Simulation summary

Experimentally, Y2O3 (Ia-3) has a formation enthalpy of -440 kcal/mol (298 K). When A-type yttria is calculated with RPA@r2SCAN, the heat of formation is -3.86 eV/atom.
When trigonal Ca2Ni3CuSi2 (P3m1) is calculated with DFT-r2SCAN, the heat of formation is -0.50 eV/atom.
We ran DFT-PBEsol on tetragonal Li2Cd2Ag (P4/m) (1/1 superlattice) and found that its heat of formation is -0.22 eV/atom.
We ran SevenNet-0 (machine-learned potential) on tetragonal YGaSiGe (P4/mmm) (1/1 superlattice) and found that its heat of formation is -0.43 eV/atom.
In the lab, FeCo2Si (Fm-3m) shows an ordered moment of 2.6 μB (L2_1 full Heusler, for Fe, 300 K, XMCD at L2). When L21 FeCo2Si is calculated with HISS, the density of states within about 0.4 eV of the Fermi energy is 0.104 states/eV per atom, the near-EF spin polarization is 99.91 % and the maximum atom-resolved spin moment is 3.362 μB.
We ran rigid-ion Morse (force field) on orthorhombic ZrSnGe2O8 (Cmmm) (1/1 superlattice) and found that its Hill shear modulus is 136.2 GPa, its Hill-averaged Young's modulus is 347.9 GPa, its ν (Hill average) is 0.277, its vL (polycrystal) is 8.467 km s⁻¹, its transverse sound velocity vt of the polycrystalline aggregate is 4.702 km s⁻¹ and its ΘD (elastic) is 704.2 K.
We ran OFR2 on trigonal VMoWSi3C6 (P3m1) (2/2 superlattice) and found that its density of states within about 0.4 eV of the Fermi energy is 0.426 states/eV per atom.
We ran DFT-PBEsol on hexagonal BaSrAu2As2 (P-6m2) (2/2 superlattice) and found that its K0 is 62 GPa.
When orthorhombic BaIrS2 (Cmcm) is calculated with DFT-HSE06, the density of states within about 0.4 eV of the Fermi energy is 0.332 states/eV per atom.
When orthorhombic Ba2AgIrS4 (Amm2) (2/2 superlattice) is calculated with DFT-PBEsol, the heat of formation is -1.10 eV/atom.
When L12 TaRh3 (Pm-3m) is calculated with DFT-HSE06, the density of states within about 0.4 eV of the Fermi energy is 0.364 states/eV per atom.
We ran RPA@r2SCAN on rhombohedral TiSeHBr (R3m) and found that its heat of formation is -0.99 eV/atom.